monoclinic zinc chromium fluoride (ZnCrF₅) (C2/c, #15) | r2SCAN+DMFT at 600 K | magnetic-ion share of the DOS at whichever edge of that gap has the smaller share: 91 %
CaBeO2 (P3121) | diffusion Monte Carlo on cohesion (with LDA's fixed nodes) | DMC atomization energy per atom: 5.76 eV/atom
olivine-type magnesium thioaluminate | HSE | calculated min. direct gap: 4.07 eV [measured: band gap = 4.33 eV (single crystal, 13 K, optical absorption)]
Li3BO3 (P21/c) | r2SCAN+rVV10 | density: 2.22 g/cm^3 | E_hull (compound itself excluded from the hull): -74 meV atom⁻¹ | atomisation energy per atom: 5.26 eV/atom
Fe7Al12 (P-1), (01-1) surface | r²SCAN | WF: 4.31 eV
gamma-magnesium silver antimonide | r²SCAN | magnetization M: 0.00 Bohr magnetons per atom
orthorhombic barium nickel oxide (BaNiO₂) (Cmcm, #63) | DD-r2SCANH with spin-orbit coupling | calculated bandgap energy: 3.11 eV
hexagonal Mn-Al compound Mn₂Al₅ (P6₃/mmc, #194) | r²SCAN | magnetization M: 0.00 Bohr magnetons per atom
BaLu2Te4 (Pnma) | GGA-PBEsol | ΔEf: -1.48 eV/atom
MnGe2Se4 (R-3m) | r2SCAN+rVV10 | ΔEf: -0.43 eV/atom
monoclinic Cu₂B₂SeS₃ (C2, #5) | r²SCAN | density: 4.57 g/cm^3 | E_hull (compound itself excluded from the hull): 21 meV atom⁻¹ | atomisation energy per atom: 4.32 eV/atom
gamma′-Fe₃PdN | r²SCAN | density: 8.41 g/cm^3 | E_hull (compound itself excluded from the hull): -31 meV atom⁻¹ | atomisation energy per atom: 4.73 eV/atom | electronic density of states at the Fermi level N(EF): 0.66 per eV per atom
monoclinic cesium sodium zinc oxide (CsNaZn₃O₄) (Cm, #8) | AFQMC on cohesion (against r2SCAN) | AFQMC correction to E_coh: 0.00 eV/atom
Ba2Sr(PO4)2 (R-3m) | r²SCAN | ΔEf: -3.15 eV/atom
MgRh2Sb (Fm-3m) | r²SCAN | highest magnetic moment on any atom: 0.39 Bohr magnetons | magnetization: 0.15 T | magnitude of the spin polarization at the Fermi level: 2 % | energy change from FM to the most stable non-FM ordering: 12 meV per magnetic atom
KCu2Sb2 (C2/m) | r²SCAN | V/N: 22.9 A^3/atom
A15 Ti₃Ir, (110) facet | r²SCAN | WF: 3.34 eV
monoclinic V-Fe-Ga compound V₉Fe₃Ga₄ (Pm, #6) | r²SCAN | V/N: 13.0 A^3/atom
monoclinic rubidium mercury tin sulfide (Rb₂HgSnS₄) (C2, #5) | HSE | calculated bandgap energy: 2.89 eV
orthorhombic Sc-Au-Cd compound Sc₆Au₅Cd (Cmmm, #65) | r²SCAN | ΔEf: -0.77 eV/atom
double perovskite Ca₂ScSbO₆ | r²SCAN | bulk elastic modulus: 163 GPa
orthorhombic perovskite SZO (Pnma, #62), (001) facet | r²SCAN | surface energy: 1.31 J/m2
DyAg2Al2 (P4/nmm) | r²SCAN | density: 7.29 g/cm^3 | E_hull (compound itself excluded from the hull): 44 meV atom⁻¹ | electronic density of states at the Fermi level N(EF): 0.45 per eV per atom
tetragonal Al₂GeS (I4̄2d, #122) | HSE | calculated min. direct gap: 2.13 eV | calculated band gap including spin-orbit coupling: 1.76 eV